DFT results

Within DFT-LDA, L12 YIn$_{3}$ is found to have a heat of formation of -0.5 eV atom⁻¹.
Within DFT-LDA, Pt$_{2}$CuAl (I$\bar{4}$m2) is found to have a heat of formation of -0.6 eV atom⁻¹.
SrCAs$_{2}$ (R$\bar{3}$m) was studied in rev-vdW-DF2, where its heat of formation equals 0.2 eV atom⁻¹.
HfCo$_{2}$Si$_{2}$ (I4/mmm) was studied in DFT (PBEsol), where its heat of formation equals -0.8 eV atom⁻¹.
NbTiCN (P3m1) was studied in AM05, where its heat of formation equals -1.0 eV atom⁻¹.
rock-salt tin monosulfide was studied in rev-vdW-DF2, where its heat of formation equals -0.6 eV atom⁻¹. When SnS (Pnma) is measured, the formation enthalpy is -110 kJ/mol (298 K, thermochemical tables).
NbWSi$_{4}$ (Cmmm) was studied in DFT (PBE) (remark: doubtful: it includes the strain energy of another functional's geometry), where its heat of formation equals -0.4 eV atom⁻¹.
β-SrCN2 (R-3m) was studied in rev-vdW-DF2, where its heat of formation equals -1.0 eV atom⁻¹. In the lab, SrCN2 (phase not stated) shows a formation enthalpy of -72.5 kcal/mol (298 K).
ZrSiC$_{2}$ (P3m1) was studied in LAK (remark: doubtful: it includes the strain energy of another functional's geometry), where its heat of formation equals -0.1 eV atom⁻¹.
TiVC$_{2}$ (P$\bar{4}$m2) was studied in PET-MAD-S 1.6 (machine-learned potential), where its heat of formation equals -0.2 eV atom⁻¹.
ZnHgSeTe (R3m) was studied in DFT (PBEsol), where its heat of formation equals -0.3 eV atom⁻¹.
NaLi$_{2}$Sb (Fm$\bar{3}$m) was studied in SevenNet-l3i5 (machine-learned potential), where its heat of formation equals -0.6 eV atom⁻¹.
B2 TiRu (Pm$\bar{3}$m) was studied in PET-OMat-S (machine-learned potential), where its heat of formation equals -0.7 eV atom⁻¹. Experiment gives it a formation enthalpy of -154 kJ/mol (by calorimetry).
HfTi$_{2}$N$_{3}$ (I4/mmm) was studied in PET-OMat-S (machine-learned potential), where its heat of formation equals -1.8 eV atom⁻¹.
Within PET-OMAD-S (machine-learned potential), RuCuNb2 (P4/mmm) is found to have a heat of formation of 0.0 eV atom⁻¹.
Within DFT (PBEsol), ScCuAs2 (P4/nmm, tetragonal) is found to have a heat of formation of -0.8 eV atom⁻¹.
InGa$_{2}$N$_{3}$ (P3m1) was studied in PET-OMAD-S (machine-learned potential), where its heat of formation equals -0.3 eV atom⁻¹.
MoRuN (P4/nmm) was studied in PET-OMat-S (machine-learned potential), where its heat of formation equals -0.1 eV atom⁻¹.
Within DFT (PBEsol), rock-salt titanium nitride (Fm$\bar{3}$m) is found to have a heat of formation of -1.9 eV atom⁻¹. Experiment gives it a formation enthalpy of -338 kJ/mol (cubic, 298 K).
A15 Ti3Hg (Pm-3n) was studied in DFT (PBEsol), where its heat of formation equals -0.2 eV atom⁻¹.
Within DFT (PBEsol), Zr$_{2}$TaC$_{2}$N (P$\bar{3}$m1) is found to have a heat of formation of -1.2 eV atom⁻¹.
Ta$_{2}$NbN$_{3}$ (P$\bar{6}$m2) was studied in PET-MAD-S 1.6 (machine-learned potential), where its heat of formation equals -1.4 eV atom⁻¹.
LaB$_{2}$C$_{2}$ (P4/mbm) was studied in PET-OMAD-S (machine-learned potential), where its heat of formation equals -0.3 eV atom⁻¹.
Within DFT (PBEsol), AgMo3 (Pm-3m) is found to have a heat of formation of 0.4 eV atom⁻¹.
HfTi3H8 (I4/mmm) was studied in TPSS (remark: doubtful: it includes the strain energy of another functional's geometry), where its heat of formation equals -0.5 eV atom⁻¹.
Within DFT (PBEsol), AuAg$_{2}$In (P$\bar{3}$m1) is found to have a heat of formation of 0.0 eV atom⁻¹.
Ti$_{2}$VCN$_{2}$ (P3m1) was studied in WC (remark: doubtful: it includes the strain energy of another functional's geometry), where its heat of formation equals -1.6 eV atom⁻¹.
Within DFT (PBEsol), Li2AuGe (F-43m) is found to have a heat of formation of -0.5 eV atom⁻¹.
Within rSCAN, ordered K$_{0.25}$Li$_{0.75}$I (Pm$\bar{3}$m) (remark: doubtful: it includes the strain energy of another functional's geometry) is found to have a heat of formation of -1.5 eV atom⁻¹.
Within DFT (r2SCAN), HfNbB$_{2}$ (R$\bar{3}$m) is found to have a heat of formation of -0.6 eV atom⁻¹.
YNi2Si2 (I4/mmm) was studied in DFT (PBE), where its heat of formation equals -0.9 eV atom⁻¹.
Within PET-OMat-S (machine-learned potential), ZrWN (P3m1) is found to have a heat of formation of -0.7 eV atom⁻¹.